Experimentally, unstrained ZrC (Fm-3m) has a volume of 12.98 Å³/atom (298 K, diffraction). rSCAN gives rock-salt zirconium(IV) carbide (+2% uniaxial strain parallel to [111]) a volume of 13.2 Å³/atom.
DFT-PBEsol gives In2AlP2As in I-4m2 (-0.8% biaxial strain in the (001) plane) (remark: without LO-TO splitting) a highest zone-center phonon of 399 cm-1.
DFT-r2SCAN gives GaY₂Ge in Amm2, no. 38 a density of 5.721 g/cm³, a mean distance to the nearest neighbour of 2.814 Å, a lattice constant a of 3.987 Å, a lattice constant b of 4.326 Å, a lattice constant c of 10.77 Å and a mean distance from the Y site to its 7 nearest neighbours of 3.069 Å.
DFT-PBEsol gives Pd₅Mn in P6̄2m, no. 189 (+6.75% [11̄00]/[112̄0] shear strain) (remark: not the ground state) a density of states within about 0.2 eV of the Fermi level of 1.225 states/eV per atom, a spin polarisation near the Fermi level of 19.84 %, a largest spin moment on one atom of 3.910 μB, an energy relative to the unstrained cell of 9.651 meV/atom and a shear stress of 3.299 GPa.